Calculated properties

Cu16Zn7NiSn8S32 (P1) | r2SCAN | volume 19.8 Å³/atom
CsCl-type AlSc | r2SCAN | volume 19.1 Å³/atom
Sn7GeO16 (No. 71), spin polarization neglected | r2SCANh | volume 11.6 Å³/atom
wurtz-stannite GaCd2AgS4 | r2SCAN | volume 23.4 Å³/atom; vs observed: volume 23.30 Å³/atom (293 K, diffraction)
Fe3Pd (Fm-3m) | r2SCAN | volume 12.9 Å³/atom; vs observed: Fe3Pd (Pm-3m): volume 13.91 Å³/atom (diffraction)
NiCr3 (No. 65) | r2SCAN | volume 12.3 Å³/atom
Ba5OS4 (No. 79) | r2SCAN | volume 31.0 Å³/atom
WB26N27 (Cm) | r2SCAN+rVV10 | volume 9.0 Å³/atom
Lu2O3 (No. 62) | r2SCAN | volume 13.1 Å³/atom; vs observed: Lu2O3 (I213): volume 13.94 Å³/atom (diffraction)
B2 YZn (Pm-3m) | MS2 | volume 22.3 Å³/atom; vs observed: volume 22.56 Å³/atom (diffraction)
V2CrLi3O6 (No. 12) | r2SCAN+U+rVV10 | volume 8.8 Å³/atom
Co3CaSi2 (No. 74) | r2SCAN | volume 13.6 Å³/atom
CuAu2 (I4/mmm) | r2SCAN | volume 15.6 Å³/atom
Cr3Li2SbO8 (No. 186) | r2SCAN+U | volume 10.1 Å³/atom
OsRu2CeB2 (No. 65) | r2SCAN | volume 13.2 Å³/atom
Cr2Ga4O9 (No. 165) | r2SCAN+U | volume 9.7 Å³/atom
AuRbS3 (No. 15) | r2SCAN | volume 28.5 Å³/atom
GaCdSbS (No. 160) | HSE06+D3 | volume 26.1 Å³/atom
LaGe3 (No. 166) | r2SCAN+rVV10 | volume 21.7 Å³/atom
Sn2Li4Si3O12 (No. 167) | r2SCAN | volume 11.5 Å³/atom
MgHfO3 (R-3) | r2SCAN+rVV10 | volume 11.3 Å³/atom
Zr3SnC (Cmcm) | r2SCAN | volume 19.0 Å³/atom
Y3InN2 (P63/mmc) | LDA | volume 18.0 Å³/atom
AuNaTe (No. 216), spin polarization neglected | r2SCAN+rVV10 | volume 24.4 Å³/atom; vs observed: AuNaTe (P63/mmc): volume 25.54 Å³/atom (diffraction)